| crystal | space group | case | experiment | functional | remark | result |
|---|---|---|---|---|---|---|
| La2Ba2CuO6 | I4/mmm | - | - | GGA-PBE | - | D_calc 6.142 g/cc; avg. NN distance rNN 2.258 angstrom; lattice parameter a 3.796 angstrom; cell parameter along the c axis 26.71 angstrom; ⟨dNN⟩ (La site, 2-fold coordination) 2.354 angstrom |
| magnesium zinc telluride (Mg2ZnTe3) | I-4m2, no. 119 | - | - | GGA-PBEsol | - | D_calc 4.363 g/cc; avg. NN distance rNN 2.716 angstrom; lattice parameter a 4.444 angstrom; cell parameter along the c axis 19.15 angstrom; ⟨dNN⟩ (Mg site, 4-fold coordination) 2.776 angstrom |
| indium gallium antimonide (In3GaSb4) | P-43m, no. 215 | - | - | GGA-PBE | - | D_calc 5.368 g/cc; avg. NN distance rNN 2.780 angstrom; lattice parameter a 6.533 angstrom; ⟨dNN⟩ (Sb site, 4-fold coordination) 2.830 angstrom |
| NiAs-type PtSb | - | - | a = 4.13, c = 5.483 Å (NiAs type) | r²SCAN | - | D_calc 12.60 g/cc; avg. NN distance rNN 2.772 angstrom; lattice parameter a 4.175 angstrom; cell parameter along the c axis 5.531 angstrom; ⟨dNN⟩ (Sb site, 6-fold coordination) 2.779 angstrom |
| Cs2Ca2Cl5Br | Cmmm | - | - | GGA-PBEsol | - | D_calc 3.172 g/cc; avg. NN distance rNN 2.907 angstrom; lattice parameter a 10.70 angstrom; lattice parameter b 11.03 angstrom; cell parameter along the c axis 5.350 angstrom; ⟨dNN⟩ (Ca site, 6-fold coordination) 2.703 angstrom |
| sulvanite Cu3NbS4 | P-43m, no. 215 | - | a = 5.5 Å (X-ray diffraction) | r²SCAN | - | D_calc 4.146 g/cc; avg. NN distance rNN 2.326 angstrom; lattice parameter a 5.484 angstrom; ⟨dNN⟩ (Nb site, 4-fold coordination) 2.309 angstrom |
| LiFePO4 | R-3 | - | LiFePO4 (Pnma): density 3.7 g/cm³ | GGA-PBE | not the ground state | D_calc 3.195 g/cc; avg. NN distance rNN 1.667 angstrom; lattice parameter a 4.910 angstrom; cell parameter along the c axis 23.56 angstrom; ⟨dNN⟩ (Fe site, 6-fold coordination) 2.151 angstrom |
| GeSn7 | P-43m, no. 215 | +0.8% uniaxial strain along [110] | - | r²SCAN | - | D_calc 5.547 g/cc; avg. NN distance rNN 2.753 angstrom; minimum first-shell coordination distance d_min of Ge 2.704 angstrom; longest Ge bond length in the first coordination shell 2.711 angstrom; average transverse strain -0.202 % |
| InB2P3 | P3m1 | - | - | GGA-PBE | - | D_calc 3.914 g/cc; avg. NN distance rNN 2.061 angstrom; lattice parameter a 3.156 angstrom; cell parameter along the c axis 11.28 angstrom; ⟨dNN⟩ (In site, 4-fold coordination) 3.043 angstrom |
| Sr2OsGeO6 | Fm-3m | - | - | GGA-PBE | - | D_calc 7.334 g/cc; avg. NN distance rNN 2.094 angstrom; lattice parameter a 7.850 angstrom; ⟨dNN⟩ (Os site, 6-fold coordination) 2.015 angstrom |
| calcium lead tin fluoride (Ca2PbSnF8) | P4mm, no. 99 | - | - | PBE+D3(BJ) | - | D_calc 5.011 g/cc; avg. NN distance rNN 2.262 angstrom; lattice parameter a 4.334 angstrom; cell parameter along the c axis 9.846 angstrom; Ca-site bond distance averaged over the first neighbor shell 2.660 angstrom |
| La7Pt3 | P63mc | - | - | GGA-PBE | - | D_calc 8.386 g/cc; avg. NN distance rNN 2.981 angstrom; lattice parameter a 10.39 angstrom; cell parameter along the c axis 6.597 angstrom; ⟨dNN⟩ (Pt site, 6-fold coordination) 3.021 angstrom |
| Zn2SSe | P3m1, no. 156 | - | - | GGA-PBEsol | - | D_calc 4.823 g/cc; avg. NN distance rNN 2.364 angstrom; lattice parameter a 3.882 angstrom; cell parameter along the c axis 19.14 angstrom; ⟨dNN⟩ (Zn site, 4-fold coordination) 2.383 angstrom |
| SiC | Pmma | - | SiC (6H, P63mc): density 3210 kg/m³ (300 K) | GGA-PBE | - | D_calc 3.059 g/cc; avg. NN distance rNN 1.761 angstrom; lattice parameter a 2.574 angstrom; lattice parameter b 3.407 angstrom; cell parameter along the c axis 4.965 angstrom; ⟨dNN⟩ (C site, 4-fold coordination) 1.761 angstrom |
| SbAl2P3 | P3m1, no. 156 | - | - | LDA | - | D_calc 3.263 g/cc; avg. NN distance rNN 2.388 angstrom; lattice parameter a 3.847 angstrom; cell parameter along the c axis 10.67 angstrom; ⟨dNN⟩ (Sb site, 4-fold coordination) 2.726 angstrom |
| Al2B4N3Sb3 | Amm2 | - | - | r2SCAN+rVV10 | - | D_calc 4.168 g/cc; avg. NN distance rNN 1.778 angstrom; lattice parameter a 6.717 angstrom; lattice parameter b 3.383 angstrom; cell parameter along the c axis 17.69 angstrom; Sb-site bond distance averaged over the first neighbor shell 2.154 angstrom |